Compound, Symmetry, Case, Functional, Remark, Volume per atom [Å³/atom], observed
ZnTe, F-43m, +0.75% biaxial strain in the (111) plane, PBEsol, -, 28.2, unstrained ZnTe (F-43m): volume = 28.22 Å³/atom (diffraction)
Mg3HgS4, P-43m, -1.5% uniaxial strain along [001], r2SCAN, -, 23.3, -
BaPbHgO2Br2, Cm, -, PBEsol, -, 24.2, -
BaCu₂SiSe₂Te₂, C2, -, PET-MAD-S 1.6 (machine-learned potential), -, 27.4, -
HgCdSe₂, R3m, -, r²SCAN+rVV10, -, 28.7, -
Cd₂MnI₂Cl₄, C2/m, -, rVV10, -, 29.2, -
La₂Ag₃AuSi₄, C222, -, r2SCAN, -, 19.7, -
ZrTiPbO₂, Cmcm, -, TM, doubtful, 15.5, -
Sc₃Pd₂Cu, P4/mmm, -, vdW-DF3-opt1, -, 17.1, -
anti-CdI2-type Ti2O, P-3m1, -, HSE06, -, 11.9, -
V₅Pd, Cmmm, P = 3 GPa, r2SCAN, -, 13.2, -
InAs, P6₃/mmc, -, r2SCAN, -, 23.3, InAs (F-43m): volume = 27.79 Å³/atom (diffraction)
Zr2Ir3Cd2, R-3m, -1.2% uniaxial strain along [1-100], HSEsol, -, 18.2, -
alpha-PbO2-type GeO2, Pbcn, -, LDA, -, 9.1, GeO2 (P42/mnm): volume = 9.21 Å³/atom (diffraction)
LiAlI₄, I4̄, -0.5% equibiaxial strain in (100), HSE06, -, 43.3, -
SnSi₂Ge₂O₉, C2, -, r2SCAN, -, 12.0, -